DFT results

Formula & Space group & System & measured & Method & Remark & Result \\
\hline
ScIn3O6 & R3 & neutral In vacancy (V_In) (site 3 of 3), 30-atom supercell, referenced to the pure elements & - & SevenNet-0 (machine-learned potential) & - & formation energy 7.78 eV \\
WMoN2 & P6_3/mmc & - & - & r2SCAN+rVV10 & - & density of states within about 0.4 eV of the Fermi level 0.338 states/eV per atom \\
In2AlN3 & - & (100) surface slab, roughly 10 angstroms thick, using the ordered phase's crystallographic axes, outermost indium atoms replaced by antimony & - & HSE06@PBE & - & calculated smallest direct gap 2.657 eV \\
Ni4GeSi3 & Pm & - & - & PBE & - & lattice constant a 5.206 Å; lattice constant b 3.412 Å; lattice constant c 5.673 Å \\
Ge2InSbSe5 & P3m1 & neutral Se vacancy (V_Se) (site 1 of 5), simulation box of 36 atoms & - & rev-vdW-DF2 & - & mean outward shift of the defect site's first shell of neighbours 0.193 Å; largest shift of a host atom 0.401 Å \\
hexagonal-diamond Ge & P63/mmc & (11-20) surface, 4.1 Å film, hydrogen-capped & - & HSE06 & - & ionization energy 5.84 eV \\
sodalite-type magnesium oxide & - & - & MgO (Fm-3m): volume 9.34 Å³/atom (296 K, diffraction) & SevenNet-l3i5 (machine-learned potential) & - & volume 15.0 Å³/atom \\
WC-type zirconium monotelluride & - & - & a = 3.764, c = 3.86 Å (295 K, powder X-ray diffraction) & PBEsol & - & lattice constant a 3.738 Å; lattice constant c 3.856 Å \\
RbCd2Hg2As3 & P-4m2 & - & - & LAK & doubtful: it includes the strain energy of another functional's geometry & energy of mixing from RbHg4As3 and RbCd4As3 in the P4/mmm structure 68.97 meV/atom \\
hexagonal Ni3Sn & - & (0001) slab, 4.2-Å-thick slab & - & PBE & - & density of states within about 0.2 eV of the Fermi level 1.406 states/eV per atom \\
GeBi2Te4 & R-3m & freestanding sheet, 2 layers thick & - & LDA & - & ionization energy 5.11 eV \\
K3RbNa4Te4 & P-43m & - & - & PBEsol & - & density 2.846 g/cm³; mean distance to the nearest neighbour 3.348 Å; lattice constant a 7.773 Å; mean distance from Rb to its 4 nearest neighbours 3.422 Å; mean distance from K to its 4 nearest neighbours 3.348 Å \\